Simulation summary

Calculations on bcc Ar (space group Im-3m) with rMGGAC yield a calculated VBM–CBM gap of 10.33 eV. As measured, Ar (Fm-3m) has a band gap of 14.16 eV (limit of the j=3/2 exciton series).